Calculated properties

* V2CS (11-20) surface [R-3m], 9.1-Å-thick slab: GGA-PBEsol average nearest-neighbor distance 2.100 angstrom, slab thickness between the outermost nuclei 8.084 angstrom, shortest nearest-neighbor distance 1.960 angstrom
* Al2Nb3C [P4132], B_C, 1/4 substitution: N12 theoretical highest occupied to lowest unoccupied eigenvalue gap 0.000 eV
* LiSrBi [Pnma], (100) surface, 16.2 Å film: HSE06 (remark: doubtful: the cells may differ in a second way, such as a distortion that only some of them made, so their differences needn't come from the stated change) theoretical minimum direct band gap 0.923 eV
* GaCoZr4 [P4/mcc], neutral Ga_Co, relative to the pure elements, supercell of 24 atoms: GGA-PBEsol defect formation enthalpy ΔHf -0.46 eV
* RuWGe2 [Fm-3m], neutral W_Ru, supercell of 32 atoms: HSE06 electronic density of states near the Fermi level (within about 0.4 eV) 0.643 states/eV per atom
* WMnCa2N4 [Pmn21], neutral V_N (site 2 of 3), supercell of 32 atoms: EV93 net spin magnetic moment per cell 1.003 Bohr magnetons, largest atomic spin magnetic moment 4.196 Bohr magnetons
* NbGe, (001) film, ~10 Å thick, outermost Nb replaced by Mn: GGA-PBEsol electronic density of states near the Fermi level (within about 0.2 eV) 0.659 states/eV per atom, DOS spin polarization near EF 4.94 %, largest atomic spin magnetic moment 3.258 Bohr magnetons
* CdAl11Ni4Pt6Co2 [Cm]: PBEsol+DMFT (remark: not the ground state) largest paramagnetic-state d-shell local moment at long times 0.752 Bohr magnetons, max. instantaneous d moment 1.470 Bohr magnetons
* Zn4CoZr [Pmma], neutral V_Co, supercell of 24 atoms: r²SCAN average outward breathing displacement of the defect's nearest neighbours -0.091 angstrom, largest displacement magnitude among host-lattice atoms 0.430 angstrom
* In3Ga5Se4S4 [Pm], sheet, 2 layers: r2SCAN+D3(BJ) average nearest-neighbor distance 2.416 angstrom, out-of-plane distance between the outermost atoms 13.47 angstrom, mean interlayer distance 8.141 angstrom
* Cu2I3 [Cc], Ag_Cu (site 2 of 2), 1/12 substitution: r²SCAN a-axis length 7.289 angstrom, cell parameter along the b axis 12.68 angstrom, c-axis length 7.215 angstrom, average bond length at the dopant site (4 nearest neighbors) 2.783 angstrom, ΔV_atom/V_atom 1.671 %
* CdMgSSe (100) surface [Pmn21], 4.2-Å-thick slab: HSEsol theoretical Eg 3.64 eV
* NiCo (10-11) surface [P-3m1], 8.2-Å-thick slab: EAM (force field) surface energy γ 3.56 J/m²
* CdSe [P42/mnm]: Stillinger-Weber (force field) V/N 30.1 Å³ per atom [lab value: CdSe (P63mc): volume = 28.05 Å³/atom (diffraction)]
* Hf2PbC [P63/mmc], (11-20) surface, 5.0 Å film: HSE06 electronic density of states near the Fermi level (within about 0.2 eV) 0.490 states/eV per atom
* tetragonal NbLaO4, Rh_Nb, 1/8 substitution: r2SCAN+D3(BJ)-ATM energy of substitution 9.79 eV
* SnCu2Au2Sb (100) surface [I4mm], 6.2-Å-thick slab: HSE06 vacuum work function 4.51 eV
* AlDy [Pm-3m]: GGA-PBEsol electronic density of states near the Fermi level (within about 0.2 eV) 4.825 states/eV per atom, average Fermi velocity 0.633 10⁵ m/s, DOS spin polarization near EF -91.05 %, largest atomic spin magnetic moment 4.729 Bohr magnetons
* Ir3Nb (311) surface [Pm-3m], 5.9-Å-thick slab: GGA-PBEsol surface energy γ 3.63 J/m²
* Gd2Ge2O7 [C2/m]: rigid-ion Morse (force field) K0 106 GPa
* RbCl [R3m], S_Cl (site 2 of 2), 7.14% S doping: LAK net spin magnetic moment per cell 1 Bohr magnetons
* Hf2CSb [R-3m], N_C, 1/7 substitution: r²SCAN a-axis length 3.439 angstrom, c-axis length 20.51 angstrom, average bond length at the dopant site (6 nearest neighbors) 2.297 angstrom, ΔV_atom/V_atom -0.497 %
* Ga7PAs5Sb [Cm], neutral Ga_As (site 3 of 5), relative to the pure elements, supercell of 42 atoms: r²SCAN (remark: doubtful) defect formation enthalpy ΔHf 2.19 eV
* Ba2BiNbO6 [C2/m], (010) surface, 6.0 Å film: GGA-PBEsol E_vac − E_CBM 2.32 eV